DFT results

HSE06 hybrid DFT predicts that monoclinic PbTiGeO₅ (C2/c, #15) (8 GPa) has a theoretical VBM–CBM gap of 2.9 eV.
DFT (PBEsol) predicts that PdGeS (Pca21) has a softest optical mode frequency at q = 0 (negative if unstable) of 107.9 1/cm, an E_onset (α = 10 μm⁻¹) of 0.928 eV, a 589 nm reflectivity of 55.43 %, an index of refraction at 589 nm of 4.846, an extinction coefficient k at 589 nm of 3.053 and an index of refraction at 193 nm of 1.430.
AM05 predicts that orthorhombic Mg₄Ce₂PtCu (Amm2, #38) has a near-Fermi-level density of states (DOS, window half-width ≈ 0.2 eV) of 2.816 states/eV per atom, a spin polarization near the Fermi level of 72.39 % and a highest spin magnetic moment among all atomic sites of 0.758 μB.
MACE-MPA-0 (machine-learned potential) predicts that tetragonal CaLaZn (I4mm, #107) (-1.6% axial strain in the [100] direction) has a total energy per atom referenced to zero strain of 1.106 meV/atom and a σ (uniaxial, tension positive) of -0.716 GPa.
PET-OMAD-S (machine-learned potential) gives CrB-type NbB (-2% axial strain in the [100] direction) a total energy per atom referenced to zero strain of 4.873 meV/atom and a σ (uniaxial, tension positive) of -7.026 GPa.
DFT-LDA gives orthorhombic Na₃TaSe₃Te (Cmc2₁, #36) a hole conductivity effective mass (directional harmonic mean) of 0.635 m0.
PET-OMat-S (machine-learned potential) predicts that monoclinic Sn₃Ge₇Si₂ (Cm, #8) (ε_biax = +2% in the (010) plane, all other strains zero) has a total energy per atom referenced to zero strain of 7.879 meV/atom and an average in-plane stress (tensile positive) of 2.322 GPa.
PBEsol+DMFT predicts that orthorhombic Ti₆CrSb₂ (Amm2, #38) (12 GPa) has a theoretical VBM–CBM gap of 0.0 eV.
r2SCAN meta-GGA predicts that trigonal LuCuP₂Se₆ (P-31c, #163) (remark: doubtful: it includes the strain energy of another functional's geometry) has an E_f of -0.6 eV atom⁻¹.
DFT (PBEsol) gives orthorhombic V₂Fe₃Sn₃ (Pmmm, #47) (using the Mn₂Fe₃Sn₃ cell parameters) a near-Fermi-level density of states (DOS, window half-width ≈ 0.2 eV) of 1.069 states/eV per atom, a spin polarization near the Fermi level of -5.96 % and a highest spin magnetic moment among all atomic sites of 2.057 μB.
rev-vdW-DF2 predicts that hexagonal TiMo₂TaO₈ (P-6m2, #187) has an atomic volume of 12 Å^3/atom.
r2SCAN meta-GGA predicts that Cu2Co3PtAl2 (Pmmm) has a net magnetization of 0.6 μB/atom.
r2SCAN meta-GGA gives simple cubic BaBiO₃ (4 GPa) a near-Fermi-level density of states (DOS, window half-width ≈ 0.2 eV) of 0.147 states/eV per atom.
r2SCAN+D3(BJ) gives orthorhombic HfTe₅ (Cmcm, #63) an atomic volume of 33 Å^3/atom. Experimentally, HfTe5 (Cmcm) has a volume of 32.95 Å³/atom (diffraction).
HSE06 hybrid DFT gives rhombohedral LiOsF₆ (R-3, #148) (remark: doubtful: two programs disagree under PBEsol) a length of lattice vector a of 5.280 Å. Experiment gives it a = 5.106, c = 13.611 Å (299 K, synchrotron powder XRD).
DFT (PBEsol) predicts that monoclinic HfZrSi₄C₆ (Cm, #8) ((001)-plane biaxial strain: -1%) has a theoretical VBM–CBM gap of 0.4 eV.
PET-OMat-S (machine-learned potential) predicts that hexagonal Ti₂NbRuN₄ (P-6m2, #187) has an atomic volume of 10 Å^3/atom.
HSE06 hybrid DFT gives orthorhombic Mg₂Pb₃Se₃S₂ (Imm2, #44) (+0.75% axial strain in the [100] direction) a theoretical VBM–CBM gap of 1.2 eV.
N12 gives HgZn3S3Te (R3m) (+0.8% biaxial strain in the (0001) plane) a theoretical VBM–CBM gap of 0.0 eV.
DFT (PBEsol) gives orthorhombic Ru₇Ni (Pmmm, #47) a softest optical mode frequency at q = 0 (negative if unstable) of 117.0 1/cm.
r2SCAN meta-GGA predicts that ScSiGeTaO8 (I-4m2) has a length of lattice vector a of 6.557 Å, a c lattice constant of 6.053 Å, a density of 5.802 g/cm3, an average distance from each atom to its closest neighbor of 1.747 Å, a shortest center-to-vertex distance in the Ge coordination polyhedron of 1.733 Å and a first-shell Ge bond distance (max.) of 1.733 Å.
DFT-LDA gives SnSiC2 (Pmm2) a near-Fermi-level density of states (DOS, window half-width ≈ 0.2 eV) of 0.326 states/eV per atom and an average electron speed at the Fermi level of 6.102 10⁵ m/s.
HSE06 hybrid DFT gives Cs2AuBi (Cmcm) (remark: doubtful: it includes the strain energy of another functional's geometry) an E_f of -0.5 eV atom⁻¹.
HSE06 hybrid DFT gives tetragonal Co₂PdNi₄ (I4mm, #107) a theoretical VBM–CBM gap of 0.0 eV.
vdW-DF-cx predicts that hexagonal CrS (P6₃/mmc, #194) (using the CrSe cell parameters) (remark: doubtful) has an average electron speed at the Fermi level of 2.827 10⁵ m/s.
SG4 gives trigonal Ga₆N₃PAs₂ (P3m1, #156) (remark: doubtful: it includes the strain energy of another functional's geometry) an E_f of -0.1 eV atom⁻¹.
rVV10 predicts that triclinic C₉H₅N (P-1, #2) (2 GPa) (remark: without LO-TO splitting) has an ω_max(Γ) of 3148 1/cm.
HSE06 hybrid DFT gives tetragonal LaAgW₂O₈ (I-4, #82) (+0.5% axial strain in the [110] direction) an atomic volume of 14 Å^3/atom.
r2SCAN meta-GGA gives Ti2Cu3 (P4/nmm) (+3.38% shear strain between [100] and [001]) a net magnetization of 0.1 μB/atom.
rVV10 gives trigonal ZnSnSeTe (P3m1, #156) a softest optical mode frequency at q = 0 (negative if unstable) of 20.23 1/cm.
r2SCAN meta-GGA predicts that β-tridymite SiO2 (P63/mmc) has an atomic volume of 17 Å^3/atom. Experimentally, SiO2 (P63/mmc) has a volume of 15.23 Å³/atom (diffraction).
HSE06 hybrid DFT predicts that tetragonal Ti₂MoGe₂ (P4/mbm, #127) (remark: doubtful) has a stiffness matrix element C11 of -514.7 GPa and a stiffness matrix element C12 of 1002 GPa.